Calculated properties

Al3 C3 Ti1 (P6<sub>3</sub>/mmc, #194), biaxial ε<sub>∥</sub> = +2%, (0001) plane; GGA-PBE (remark: doubtful: the average over energy may be far from the value at the Fermi level itself, and can even change the other way); D(E) averaged from about 0.4 eV below to about 0.4 eV above E<sub>F</sub> 0.237 states/eV per atom
Al9 Cd1 Mn1 Mo1 (P-6m2, #187); GGA-PBEsol; D(E) averaged from about 0.4 eV below to about 0.4 eV above E<sub>F</sub> 0.500 states/eV per atom; spin polarisation of the electronic states near the Fermi level -13.28 %; highest spin magnetic moment among all atomic sites 1.249 μ_B
Nb1 O5 Ta1 (P2/m, #10), biaxial ε<sub>∥</sub> = +0.5%, (100) plane; r²SCAN; harmonic average of the effective mass of holes over crystal directions 1.745 m₀; elastic strain energy 0.535 meV per atom; mean biaxial stress (tension positive) 1.700 GPa
Bi1 Ga2 Se4 (P4/nnc, #126); MS2; calculated minimum direct energy gap 2.301 eV
Cu1 Sb4 (Ccce, #68); DFT-LDA; enthalpy of formation 0.17 eV/atom
α-SnS (Pnma, #62); HSE06@PBE (remark: doubtful); calculated minimum direct energy gap 1.558 eV; vs observed: smallest direct gap = 1.3 eV (orthorhombic)
Mn3 N1 Sn1 (R-3m, #166), at p = 4 GPa; GGA-PBE; D(E) averaged from about 0.4 eV below to about 0.4 eV above E<sub>F</sub> 0.749 states/eV per atom; highest spin magnetic moment among all atomic sites 2.397 μ_B; vs observed: Mn3 N1 Sn1 (T1 tetragonal (c/a > 1)) at ambient pressure: ordered moment = 3.5 μB (for Mn, Mn(III) site, approximate, preliminary data, neutron diffraction)
Ag1 Au1 Ga2 (Fm-3m, #225); PBEsol+D3(BJ); D(E) averaged from about 0.2 eV below to about 0.2 eV above E<sub>F</sub> 0.382 states/eV per atom; average v<sub>F</sub> 10.67 10⁵ m/s
Li2 O2 Pd1 (Immm, #71); GGA-PBE; static dielectric constant 12.2
ordered Ge<sub>0.25</sub>Si<sub>0.75</sub> (R3m, #160), (0001) biaxial strain, ε<sub>∥</sub> = +2%, ε<sub>⊥</sub> = 0; GGA-PBEsol; average nearest-neighbor distance ⟨d<sub>NN</sub>⟩ 2.392 Å; minimum first-shell coordination distance d<sub>min</sub> of Si 2.366 Å; longest Si bond length in the first coordination shell 2.427 Å
ceria (CeO2) (Fm-3m), +1% biaxial strain in the (111) plane; GGA-PBEsol; lowest zone-centre optic mode frequency (negative when imaginary) 268.9 cm⁻¹; direction-averaged optical dielectric constant 7.843; mean long-wavelength refractive index 2.801; birefringence (n<sub>e</sub> − n<sub>o</sub>) 0.044; vs observed: unstrained CeO2 (Fm-3m): electronic permittivity = 5.31 (single crystal, transmissivity and reflectivity); unstrained CeO2 (fluorite, Fm-3m): refractive index = 2.1 (visible)
ordered CsTa0.5Nb0.5O3 (P4/mmm); MACE-MPA-0 (machine-learned potential); lowest zone-centre optic mode frequency (negative when imaginary) -340.5 cm⁻¹
B2 RuTa; GGA-PBE; D(E) averaged from about 0.2 eV below to about 0.2 eV above E<sub>F</sub> 1.539 states/eV per atom; average v<sub>F</sub> 3.348 10⁵ m/s
Ge2 Nb1 Ti1 (Cmmm, #65), at p = 5 GPa; r²SCAN; longest Ti bond length in the first coordination shell 2.570 Å; ΔV/V<sub>0</sub> -3.357 %
zinc blende ZrC; HSE; calculated energy band gap 0.83 eV
InGaTeSe (P2/m), -1.6% uniaxial strain along [001]; GGA-PBE; D(E) averaged from about 0.4 eV below to about 0.4 eV above E<sub>F</sub> 0.392 states/eV per atom; elastic strain energy 0.776 meV per atom; uniaxial tensile stress (negative in compression) -0.434 GPa